MgZnSiGeO6 (R3) (+1% uniaxial strain along [0001]) was studied in PET-OMat-S (machine-learned potential), where its average volume per atom equals 9.8 Å3/atom.
Within PBEsol, MnTe (P63/mmc) is found to have an average volume per atom of 21.5 Å3/atom. As measured, it has a volume of 25.25 Å³/atom (diffraction).
AgCo₂Ni (P3m1, no. 156) (-1% uniaxial strain along [0001]) was studied in PBEsol, where its average volume per atom equals 12.0 Å3/atom.
Within MACE-MPA-0 (machine-learned potential), O₄SiSn (P6₃, no. 173) is found to have an average volume per atom of 19.8 Å3/atom.
Within PBEsol, MgO₂Zn (P3m1, no. 156) is found to have an average volume per atom of 11.9 Å3/atom.
C₆NbTa₅ (Cmmm, no. 65) was studied in PBE, where its average volume per atom equals 11.2 Å3/atom.
GaN₈ScY₆ (C2/m, no. 12) (+0.5% uniaxial strain along [001]) was studied in PBE, where its average volume per atom equals 13.8 Å3/atom.
Pb2ZnTe3 (I4/mmm) (at 1 GPa) was studied in PBE, where its average volume per atom equals 31.3 Å3/atom.
Within PBEsol+U, KLaO₆Ti₂ (I-42m, no. 121) (-1% uniaxial strain along [001]) is found to have an average volume per atom of 11.9 Å3/atom.
Within PBEsol, Br₂CuNa (R-3m, no. 166) is found to have an average volume per atom of 21.7 Å3/atom.
Within PBE+D3(BJ), PtS₂Se₂V (P-3m1, no. 164) (+0.8% biaxial strain in the (0001) plane) is found to have an average volume per atom of 18.8 Å3/atom.
Within GFN1-xTB (tight binding), zinc-blende SiGe (F-43m) is found to have an average volume per atom of 23.1 Å3/atom.